Computed values

In3GaAlN5 (#160) by B3LYP -> calculated minimum direct band gap 1.583 eV
Ga2Si2O7 (C2/m) by HSE06 hybrid DFT -> calculated minimum direct band gap 5.733 eV
Zn3S2Se (#119), -0.5% (100) biaxial strain by mBJ -> calculated minimum direct band gap 3.296 eV
Ca3Nb2O8 (R-3m) by HSE06 hybrid DFT -> calculated minimum direct band gap 5.821 eV
Al2PAs (#26), at 2 GPa by DD-RSH-CAM -> calculated minimum direct band gap 2.537 eV
cubic NO2 (Im-3) by HSE06+D3(BJ) -> calculated minimum direct band gap 4.680 eV
CuAg2C3N3S3 (#8), +2.4% (001) biaxial strain by HSE12s -> calculated minimum direct band gap 3.634 eV, elastic strain energy 2.358 meV atom⁻¹, ⟨σ∥⟩ (tension positive) 0.887 GPa
Be2AsP7 (#1) by SOGGA11-X (remark: doubtful: the step to a band edge, which was taken from another method's bands, may not hold here) -> calculated minimum direct band gap 1.911 eV
SrTiP2O8 (#147) by HSE06 hybrid DFT -> calculated minimum direct band gap 4.497 eV, VRH shear modulus G 21.85 GPa, Hill-averaged Young's modulus 56.61 GPa, elastic tensor component C11 82.85 GPa, elastic tensor component C12 12.25 GPa, elastic tensor component C13 37.99 GPa
4H-SnS2, sheared by +3.6% between the [0001] and [1-100] axes by PBEsol+D3 -> calculated minimum direct band gap 1.315 eV [measured: unstrained SnS2 (P-3m1): smallest direct gap = 2.88 eV (optical measurement)]
Sr2ScSbO6 (I4/m) by HSE06 hybrid DFT -> calculated minimum direct band gap 5.654 eV
BaHgS2 (#166) by evGW0@r2SCAN -> calculated minimum direct band gap 5.099 eV